Simulation summary

formula	symmetry	method	remark	result	measured
tetragonal RuRh<sub>4</sub>Ga<sub>5</sub>	P4/mmm, No. 123	SevenNet-0 (machine-learned potential)	-	elastic stiffness constant C<sub>44</sub> 45.99 GPa; Poisson's ratio (Hill) 0.405; longitudinal wave velocity of the polycrystalline aggregate 4.841 km/s; transverse elastic wave velocity in the polycrystal 1.938 km/s; elastic-constant Debye temperature T<sub>D</sub> 270.7 K	-
tetragonal ordered Sn<sub>0.5</sub>Ge<sub>0.5</sub>Se<sub>2</sub>	P-42c, No. 112	PET-MAD-S 1.6 (machine-learned potential)	-	elastic stiffness constant C<sub>44</sub> 20.66 GPa; Poisson's ratio (Hill) 0.293; longitudinal wave velocity of the polycrystalline aggregate 2.868 km/s; transverse elastic wave velocity in the polycrystal 1.551 km/s; elastic-constant Debye temperature T<sub>D</sub> 167.2 K	-
tetragonal SrIrCoB<sub>2</sub>	I-4m2, No. 119	MACE-MPA-0 (machine-learned potential)	-	elastic stiffness constant C<sub>44</sub> 25.32 GPa; Poisson's ratio (Hill) 0.258; longitudinal wave velocity of the polycrystalline aggregate 4.411 km/s; transverse elastic wave velocity in the polycrystal 2.520 km/s; elastic-constant Debye temperature T<sub>D</sub> 334.9 K	-
tetragonal ordered Sn<sub>0.1</sub>Ge<sub>0.3</sub>Si<sub>0.6</sub>	I-4m2, No. 119	GFN1-xTB (tight binding)	-	elastic stiffness constant C<sub>44</sub> 38.43 GPa; Poisson's ratio (Hill) 0.307; empirical-model Hv 5.169 GPa; longitudinal wave velocity of the polycrystalline aggregate 5.872 km/s; transverse elastic wave velocity in the polycrystal 3.098 km/s; elastic-constant Debye temperature T<sub>D</sub> 359.9 K	-
rhombohedral MgZn<sub>4</sub>Se<sub>2</sub>Te<sub>3</sub>	R3m, No. 160	PET-OMat-S (machine-learned potential)	-	elastic stiffness constant C<sub>44</sub> 16.53 GPa; Poisson's ratio (Hill) 0.299; longitudinal wave velocity of the polycrystalline aggregate 3.771 km/s; transverse elastic wave velocity in the polycrystal 2.018 km/s; elastic-constant Debye temperature T<sub>D</sub> 220.8 K	-
tetragonal HfSnGe<sub>2</sub>O<sub>8</sub>	I-4, No. 82	PET-MAD-S 1.6 (machine-learned potential)	-	elastic stiffness constant C<sub>44</sub> 57.99 GPa; Poisson's ratio (Hill) 0.333; longitudinal wave velocity of the polycrystalline aggregate 6.540 km/s; transverse elastic wave velocity in the polycrystal 3.270 km/s; elastic-constant Debye temperature T<sub>D</sub> 501.4 K	-
rhombohedral Ti<sub>7</sub>NbC<sub>4</sub>	R3m, No. 160	GFN1-xTB (tight binding)	-	elastic stiffness constant C<sub>44</sub> 88.88 GPa; Poisson's ratio (Hill) 0.306; longitudinal wave velocity of the polycrystalline aggregate 7.600 km/s; transverse elastic wave velocity in the polycrystal 4.021 km/s; elastic-constant Debye temperature T<sub>D</sub> 585.0 K	-
InGa5Sb6	R3	PET-OMAD-S (machine-learned potential)	-	elastic stiffness constant C<sub>44</sub> 20.99 GPa; Poisson's ratio (Hill) 0.278; empirical-model Hv 3.701 GPa; longitudinal wave velocity of the polycrystalline aggregate 3.771 km/s; transverse elastic wave velocity in the polycrystal 2.091 km/s; elastic-constant Debye temperature T<sub>D</sub> 224.5 K	-
hexagonal elemental sodium	P6<sub>3</sub>/mmc, No. 194	PET-OMAD-S (machine-learned potential)	-	elastic stiffness constant C<sub>44</sub> 2.73 GPa; Poisson's ratio (Hill) 0.347; longitudinal wave velocity of the polycrystalline aggregate 3.341 km/s; transverse elastic wave velocity in the polycrystal 1.618 km/s; elastic-constant Debye temperature T<sub>D</sub> 163.3 K	Debye temperature 159 K (hcp, calorimetric, low-temperature limit); Na (Im-3m): Poisson's ratio 0.315, transverse speed of sound 1620 m/s; Na (bcc, Im-3m): longitudinal speed of sound 3310 m/s, or 3.31 km/s
rhombohedral CaMgPH	R-3m, No. 166	SevenNet-l3i5 (machine-learned potential)	-	elastic stiffness constant C<sub>44</sub> 34.91 GPa; Poisson's ratio (Hill) 0.244; longitudinal wave velocity of the polycrystalline aggregate 6.537 km/s; transverse elastic wave velocity in the polycrystal 3.804 km/s; elastic-constant Debye temperature T<sub>D</sub> 472.5 K	-
rhombohedral strontium metaplumbate	R-3, No. 148	SevenNet-0 (machine-learned potential)	-	elastic stiffness constant C<sub>44</sub> 36.31 GPa; Poisson's ratio (Hill) 0.333; longitudinal wave velocity of the polycrystalline aggregate 4.519 km/s; transverse elastic wave velocity in the polycrystal 2.259 km/s; elastic-constant Debye temperature T<sub>D</sub> 296.3 K	-
tetragonal Ca<sub>3</sub>Ag<sub>2</sub>Ga	P4/mmm, No. 123	MACE-MPA-0 (machine-learned potential)	-	elastic stiffness constant C<sub>44</sub> 24.17 GPa; Poisson's ratio (Hill) 0.243; longitudinal wave velocity of the polycrystalline aggregate 3.725 km/s; transverse elastic wave velocity in the polycrystal 2.172 km/s; elastic-constant Debye temperature T<sub>D</sub> 243.8 K	-
tetragonal Li<sub>5</sub>AgIn<sub>2</sub>Al<sub>4</sub>Se<sub>12</sub>	I-4, No. 82	MACE-MPA-0 (machine-learned potential)	-	elastic stiffness constant C<sub>44</sub> 25.47 GPa; maximum zone-centre phonon frequency ω<sub>max</sub> of the modelled cell 359.8 cm^-1; mixing energy relative to Ag<sub>3</sub>InAl<sub>2</sub>Se<sub>6</sub> and Li<sub>3</sub>InAl<sub>2</sub>Se<sub>6</sub> in the I-4 structure 3.110 meV/atom; Poisson's ratio (Hill) 0.290; longitudinal wave velocity of the polycrystalline aggregate 3.841 km/s; transverse elastic wave velocity in the polycrystal 2.090 km/s	-
hexagonal ZrNiCuAl	P6<sub>3</sub>mc, No. 186	EAM (force field)	-	elastic stiffness constant C<sub>44</sub> 29.34 GPa; Poisson's ratio (Hill) 0.392; longitudinal wave velocity of the polycrystalline aggregate 4.651 km/s; transverse elastic wave velocity in the polycrystal 1.963 km/s; elastic-constant Debye temperature T<sub>D</sub> 264.9 K	-
SrCuAlSi2	I-4m2	MACE-MPA-0 (machine-learned potential)	-	elastic stiffness constant C<sub>44</sub> 49.18 GPa; Poisson's ratio (Hill) 0.254; longitudinal wave velocity of the polycrystalline aggregate 5.590 km/s; transverse elastic wave velocity in the polycrystal 3.211 km/s; elastic-constant Debye temperature T<sub>D</sub> 401.4 K	-
ZnCd5Se2Te4	P3m1	PET-OMat-S (machine-learned potential)	-	elastic stiffness constant C<sub>44</sub> 12.91 GPa; Poisson's ratio (Hill) 0.329; longitudinal wave velocity of the polycrystalline aggregate 3.262 km/s; transverse elastic wave velocity in the polycrystal 1.649 km/s; elastic-constant Debye temperature T<sub>D</sub> 171.6 K	-
tetragonal WRu<sub>2</sub>Zn	P4/mmm, No. 123	PET-OMat-S (machine-learned potential)	-	elastic stiffness constant C<sub>44</sub> 104.6 GPa; Poisson's ratio (Hill) 0.320; longitudinal wave velocity of the polycrystalline aggregate 5.102 km/s; transverse elastic wave velocity in the polycrystal 2.624 km/s; elastic-constant Debye temperature T<sub>D</sub> 359.2 K	-
tetragonal Sc<sub>2</sub>RhNi	P4/mmm, No. 123	MACE-MPA-0 (machine-learned potential)	-	elastic stiffness constant C<sub>44</sub> 43.66 GPa; Poisson's ratio (Hill) 0.326; longitudinal wave velocity of the polycrystalline aggregate 5.435 km/s; transverse elastic wave velocity in the polycrystal 2.764 km/s; elastic-constant Debye temperature T<sub>D</sub> 363.1 K	-
rhombohedral Pb<sub>4</sub>CdSe<sub>2</sub>Te<sub>3</sub>	R3m, No. 160	PET-OMat-S (machine-learned potential)	-	elastic stiffness constant C<sub>44</sub> 15.28 GPa; Poisson's ratio (Hill) 0.356; longitudinal wave velocity of the polycrystalline aggregate 2.799 km/s; transverse elastic wave velocity in the polycrystal 1.322 km/s; elastic-constant Debye temperature T<sub>D</sub> 139.7 K	-
tetragonal Li<sub>2</sub>TlPO<sub>4</sub>	I-42m, No. 121	HSEsol	-	elastic stiffness constant C<sub>44</sub> -13.73 GPa	-
cubic Rh<sub>3</sub>Ga	Pm-3m, No. 221	HSE06	-	elastic stiffness constant C<sub>44</sub> 111.3 GPa; Poisson's ratio (Hill) 0.371	-
hexagonal RhZn<sub>2</sub>Al<sub>6</sub>	P-62m, No. 189	HISS	-	elastic stiffness constant C<sub>44</sub> 17.00 GPa; Poisson's ratio (Hill) 0.321; longitudinal wave velocity of the polycrystalline aggregate 5.639 km/s; transverse elastic wave velocity in the polycrystal 2.894 km/s; elastic-constant Debye temperature T<sub>D</sub> 388.4 K	-
rhombohedral arsenic	-	PET-OMAD-S (machine-learned potential)	-	elastic stiffness constant C<sub>44</sub> 48.04 GPa; Poisson's ratio (Hill) 0.221; longitudinal wave velocity of the polycrystalline aggregate 4.106 km/s; transverse elastic wave velocity in the polycrystal 2.456 km/s; elastic-constant Debye temperature T<sub>D</sub> 294.6 K	C44 22.57 GPa (295 K, quoted from Pace et al.), Debye temperature 285 K (approximate value)
Sr2CuAgP2	P-6m2	PET-OMat-S (machine-learned potential)	-	elastic stiffness constant C<sub>44</sub> 31.83 GPa; Poisson's ratio (Hill) 0.225; longitudinal wave velocity of the polycrystalline aggregate 4.529 km/s; transverse elastic wave velocity in the polycrystal 2.699 km/s; elastic-constant Debye temperature T<sub>D</sub> 315.2 K	-
trigonal KNaZn<sub>2</sub>P<sub>2</sub>	P-3m1, No. 164	PET-OMat-S (machine-learned potential)	-	elastic stiffness constant C<sub>44</sub> 15.37 GPa; Poisson's ratio (Hill) 0.208; longitudinal wave velocity of the polycrystalline aggregate 4.917 km/s; transverse elastic wave velocity in the polycrystal 2.984 km/s; elastic-constant Debye temperature T<sub>D</sub> 346.4 K	-
trigonal Ta<sub>3</sub>W<sub>2</sub>Ti	P3m1, No. 156	PET-MAD-S 1.6 (machine-learned potential)	-	elastic stiffness constant C<sub>44</sub> 43.70 GPa; Poisson's ratio (Hill) 0.368; longitudinal wave velocity of the polycrystalline aggregate 3.825 km/s; transverse elastic wave velocity in the polycrystal 1.749 km/s; elastic-constant Debye temperature T<sub>D</sub> 228.2 K	-
rhombohedral YZnPS	R-3m, No. 166	PET-OMAD-S+D3(BJ) (machine-learned potential)	-	elastic stiffness constant C<sub>44</sub> 24.07 GPa; Poisson's ratio (Hill) 0.280	-
tetragonal La<sub>3</sub>ZnGa<sub>2</sub>	P4/mmm, No. 123	PET-MAD-S 1.6 (machine-learned potential)	-	elastic stiffness constant C<sub>44</sub> 20.39 GPa; Poisson's ratio (Hill) 0.381; longitudinal wave velocity of the polycrystalline aggregate 3.148 km/s; transverse elastic wave velocity in the polycrystal 1.380 km/s; elastic-constant Debye temperature T<sub>D</sub> 155.2 K	-
tetragonal Pd<sub>2</sub>GaSi	P4/mmm, No. 123	PET-OMat-S (machine-learned potential)	-	elastic stiffness constant C<sub>44</sub> 23.91 GPa; Poisson's ratio (Hill) 0.407; longitudinal wave velocity of the polycrystalline aggregate 4.267 km/s; transverse elastic wave velocity in the polycrystal 1.693 km/s; elastic-constant Debye temperature T<sub>D</sub> 232.8 K	-
hexagonal Ca<sub>3</sub>Sr<sub>3</sub>As<sub>4</sub>P<sub>2</sub>	P-62m, No. 189	r²SCAN	-	elastic stiffness constant C<sub>44</sub> 28.81 GPa; Poisson's ratio (Hill) 0.247; longitudinal wave velocity of the polycrystalline aggregate 4.858 km/s; transverse elastic wave velocity in the polycrystal 2.816 km/s; elastic-constant Debye temperature T<sub>D</sub> 306.9 K	-
YInN2	I-42d	MACE-MPA-0 (machine-learned potential)	-	elastic stiffness constant C<sub>44</sub> 52.32 GPa; Poisson's ratio (Hill) 0.362; longitudinal wave velocity of the polycrystalline aggregate 5.087 km/s; transverse elastic wave velocity in the polycrystal 2.364 km/s; elastic-constant Debye temperature T<sub>D</sub> 305.4 K	-
tetragonal MnNb<sub>2</sub>Rh<sub>3</sub>	P4/mmm, No. 123	SevenNet-l3i5 (machine-learned potential)	not the ground state; doubtful: it relaxed to a cell whose proportions differ from the given one's by over 8%	elastic stiffness constant C<sub>44</sub> 51.94 GPa; Poisson's ratio (Hill) 0.399; longitudinal wave velocity of the polycrystalline aggregate 4.602 km/s; transverse elastic wave velocity in the polycrystal 1.889 km/s; elastic-constant Debye temperature T<sub>D</sub> 255.7 K	-